Simulation summary

With MACE-MPA-0 (machine-learned potential), we obtain for YAuAl (F$\bar{4}$3m, #216) a softest optical mode frequency at q = 0 (negative if unstable) of 124.3 cm⁻¹.

With PBE+D3(BJ), we obtain for ZrMoS$_4$ (P$\bar{6}$m2, #187) (-1.6% isotropic strain within the (0001) plane) a softest optical mode frequency at q = 0 (negative if unstable) of 26.32 cm⁻¹.

Calculations on tellurium-I (P = 6 GPa) with LDA yield a softest optical mode frequency at q = 0 (negative if unstable) of 77.33 cm⁻¹.

With MACE-MPA-0 (machine-learned potential), we obtain for InGaAl2O6 (Cm) a softest optical mode frequency at q = 0 (negative if unstable) of 109.5 cm⁻¹.

Calculations on rock-salt InN (Fm-3m) (+1.5% biaxial strain in the (001) plane, other dimensions held) with SevenNet-0 (machine-learned potential) yield a softest optical mode frequency at q = 0 (negative if unstable) of 194.4 cm⁻¹.

With PET-OMat-S (machine-learned potential), we obtain for MnPt$_2$Ni$_9$ (Cmmm, #65) a softest optical mode frequency at q = 0 (negative if unstable) of 78.81 cm⁻¹.

With PBEsol, we obtain for NaCl-type lithium hydride (-1% isotropic strain within the (001) plane) a softest optical mode frequency at q = 0 (negative if unstable) of 602.9 cm⁻¹, a mean high-frequency relative permittivity of 4.755, a static refractive index n(0) averaged over directions of 2.180 and an optical anisotropy Δn (n$_e$ − n$_o$) of 0.027. In the lab, unstrained LiH (Fm-3m) shows a refractive index of 1.9847 (at 589.2 nm, 298 K, prism refraction). In the lab, unstrained LiH (NaCl type, Fm-3m) shows an electronic permittivity of 3.6 (infrared reflectivity oscillator fit).

Calculations on cubic perovskite lead metastannate with LAK yield a softest optical mode frequency at q = 0 (negative if unstable) of -103.6 cm⁻¹.

With PET-OMat-S (machine-learned potential), we obtain for NbZr$_3$Si$_4$ (Pmmm, #47) a softest optical mode frequency at q = 0 (negative if unstable) of 46.52 cm⁻¹.

Calculations on MgZnO$_2$ (Pmn2$_1$, #31) ([010] axis strained uniaxially by -1%) with PBE yield a softest optical mode frequency at q = 0 (negative if unstable) of 112.2 cm⁻¹.

Calculations on Sn$_2$GeSe$_6$ (P$\bar{3}$1m, #162) (-1.2% isotropic strain within the (0001) plane) with r2SCAN+D3(BJ) yield a softest optical mode frequency at q = 0 (negative if unstable) of 57.88 cm⁻¹.

Calculations on SrAl2ZrO6 (R32) with rigid-ion Morse (force field) yield a softest optical mode frequency at q = 0 (negative if unstable) of -227.7 cm⁻¹.

With vdW-DF-cx, we obtain for θ-tantalum(III) nitride (P$\bar{6}$m2, #187) a softest optical mode frequency at q = 0 (negative if unstable) of 531.9 cm⁻¹.

With PBEsol, we obtain for CuGaS$_2$ (copper thiogallate) (P4/mmm, #123) ([001] axis strained uniaxially by +2%) a softest optical mode frequency at q = 0 (negative if unstable) of 68.28 cm⁻¹.

Calculations on InLi$_3$S$_2$ (Cmme, #67) with revPBE+D3(BJ) yield a softest optical mode frequency at q = 0 (negative if unstable) of -145.0 cm⁻¹.

Calculations on Zn$_2$SeTe (R3m, #160) ([0001] axis strained uniaxially by -1%) with CHGNet 0.3.0 (machine-learned potential) yield a softest optical mode frequency at q = 0 (negative if unstable) of 29.90 cm⁻¹.

With PBE, we obtain for Si2CO6 (C222) a softest optical mode frequency at q = 0 (negative if unstable) of -145.3 cm⁻¹.

Calculations on Sc$_3$AlN$_4$ (Pmmm, #47) (+1.5% biaxial strain in (100), no Poisson relaxation) with r2SCAN (remark: doubtful: two programs disagree under PBEsol) yield a softest optical mode frequency at q = 0 (negative if unstable) of -158.6 cm⁻¹.

With PET-OMat-S (machine-learned potential), we obtain for Cu$_4$SeTe$_3$ (P$\bar{6}$m2, #187) a softest optical mode frequency at q = 0 (negative if unstable) of 20.57 cm⁻¹.

With EAM (force field), we obtain for AgAu$_2$ (Immm, #71) (-1.5% isotropic strain within the (001) plane) a softest optical mode frequency at q = 0 (negative if unstable) of 73.88 cm⁻¹.

Calculations on L12 Ni3Fe (Pm-3m) (at 5 GPa) with EAM (force field) yield a softest optical mode frequency at q = 0 (negative if unstable) of 302.3 cm⁻¹.

Calculations on Al$_2$AsSb (P$\bar{4}$m2, #115) (cell parameters taken from Ga$_2$AsSb) with RPBE+D3 yield a softest optical mode frequency at q = 0 (negative if unstable) of 78.96 cm⁻¹.

Calculations on In7P6As (Imm2) with GFN1-xTB (tight binding) yield a softest optical mode frequency at q = 0 (negative if unstable) of 33.15 cm⁻¹.

With PBE, we obtain for CSi3 (P3m1) (+0.5% uniaxial strain along [0001]) a softest optical mode frequency at q = 0 (negative if unstable) of 138.1 cm⁻¹.